Simulation summary

| Formula | Space group | System | Functional | Remark | Result | experiment |
|---|---|---|---|---|---|---|
| Y2HfO5 | Cmcm | -1.2% biaxial strain in the (001) plane | DFT-PBEsol | - | atomic volume 15.0 A^3/atom | - |
| monoclinic C2H10BN | P2_1/c | under an applied pressure of 1.5 GPa | r2SCAN+D3(BJ) | doubtful | harmonic mean of the directional hole effective masses 2.828 m_0 | - |
| orthorhombic Pt5IrMo2 | Amm2 | +2% (001) biaxial strain | PET-OMat-S (machine-learned potential) | - | strain energy per atom 16.00 meV/atom; average in-plane stress (tensile positive) 8.040 GPa | - |
| Sc5HfN6 | C2/m | -1% uniaxial strain along [100] | DFT-r2SCAN | - | largest Hf–ligand distance in the first coordination shell 2.220 Å; avg. transverse strain ε_T 0.191 % | - |
| tetragonal AuPt6Fe | P4/mmm | - | DFT-PBEsol | - | atomic volume 14.9 A^3/atom | - |
| C40 TaSi2 | P6422 | - | AM05 | - | calculated energy band gap 0.00 eV | band gap = 0 eV (a metal, no gap) |
| C18H10Br2N2O4 | P21/c | - | vdW-DF-cx | doubtful: the cell's symmetry or starting geometry may have kept it from a lower structure | calculated energy band gap 0.00 eV | - |
| monoclinic Cu10Ag4PtNi | Pm | +3% axial strain in the [001] direction | SevenNet-l3i5 (machine-learned potential) | - | atomic volume 13.9 A^3/atom | - |
| monoclinic SnPtSe3 | C2/m | strained +5.4% in shear between [100] and [010] | MS0 | - | calculated energy band gap 1.01 eV | - |
| C9H5N | P-1 | +1.5% biaxial strain in the (001) plane, other dimensions held | HSE06+D3(BJ) | doubtful: a control may not isolate what it is meant to, or may not be quite as described | calculated energy band gap 3.88 eV | - |
| trigonal BeCaAsH | P3m1 | with the lattice vectors of CaBePH | TASK | - | calculated energy band gap 2.16 eV | - |
| orthorhombic Ag3Au2 | Immm | strained +3.6% in shear between [010] and [100] | EAM (force field) | - | strain energy per atom 3.401 meV/atom; shearing stress (τ) 1.805 GPa | - |